According to r2SCAN, Li3Nb6O11 in P-3m1 has a ΔE_f of -2.51 eV atom⁻¹.

According to optB86b-vdW, BaRhSi in Pnma has a calculated bandgap of 0.00 eV.

According to r2SCAN, KReCl6 in P42/m has a largest local moment of 1.24 μB, a J_s of 0.10 T, a magnitude of the spin polarisation P at the Fermi energy of 100 % and an energetic preference for ferromagnetism over the lowest-lying alternative ordering of 14 meV per magnetic atom.

At the r2SCAN level, Na2PdTe in P63/mmc shows a magnetic moment per atom of 0.00 μB/atom.

At the r2SCAN level, Cu5O2(PO4)2 in P-1 shows a largest local moment of 0.65 μB, a J_s of 0.00 T and an energetic preference for ferromagnetism over the lowest-lying alternative ordering of -25 meV per magnetic atom.

According to r2SCAN, Cr4OS5 in C2 has a calculated min. direct gap of 1.16 eV.

According to r2SCAN, Li3RhH6 in P21/c has a ΔE_f of -0.45 eV atom⁻¹.

At the r2SCAN+U level, Ag2Cr4O13 in P1 shows a V/N of 15.4 Å³ per atom.

According to r2SCAN, CaTaN2 in P63/mmc has a magnetic moment per atom of 0.15 μB/atom.

At the r2SCAN level, Pd3Pt4Cu4 in R-3m shows a ΔE_f of -0.12 eV atom⁻¹.

According to PBE, CuVI3 in R-3c has a ρ of 5.49 g/cm3, a formation energy with respect to competing phases of 176 meV per atom and a cohesive energy of 2.80 eV atom⁻¹.

At the optB86b-vdW level, LaInBr4 in P2/c shows a ρ of 4.61 g/cm3 and a formation energy with respect to competing phases of 76 meV per atom.

According to r2SCAN+U, Mn3CrO4 in P-42m has a ρ of 4.63 g/cm3 and a formation energy with respect to competing phases of 189 meV per atom.

According to r2SCANh, Lu2S2ICl in P2/c has a calculated min. direct gap of 3.89 eV, a ρ of 4.87 g/cm3 and a formation energy with respect to competing phases of 4 meV per atom.

At the r2SCAN+rVV10 level, CsAgLaBrCl4 in Ima2 shows a ΔE_f of -2.10 eV atom⁻¹.

At the r2SCAN+D4 level, AgBiP2S6 in P-1 shows a V/N of 22.1 Å³ per atom. Measurements on it find a volume of 21.67 Å³/atom (293 K, diffraction).

According to r2SCAN, Hf5Ga4 in P63/mcm has a ΔE_f of -0.51 eV atom⁻¹.

According to r2SCAN, LaNpF6 in Amm2 has a calculated bandgap of 1.69 eV.

At the r2SCAN level, Co2NiAl4 in P4/mmm shows a ΔE_f of -0.48 eV atom⁻¹.

At the r2SCAN level, tetragonal CuFe2O4 in I41/amd shows a V/N of 10.5 Å³ per atom.

According to r2SCAN, LiN3 in C2/m has a magnetic moment per atom of 0.00 μB/atom.

According to PBE0, ScAlF6 in Fm-3m has a magnetic moment per atom of 0.00 μB/atom.

At the r2SCAN level, Cu3FePdO8 in Cm shows a calculated bandgap of 0.28 eV.

At the PBEsol level, EuBO3 in P212121 shows a PBEsol E_g of the non-f bands at the Hubbard-I valence of 4.6 eV.